First-principles data

Gd2OSe2 (Pnma) was studied in r2SCAN, where its cell volume per atom equals 22.7 Å³ per atom. When it is measured, the volume is 22.22 Å³/atom (153 K, diffraction).
La2HfO5 (C2/c) was studied in r2SCAN, where its cell volume per atom equals 15.2 Å³ per atom.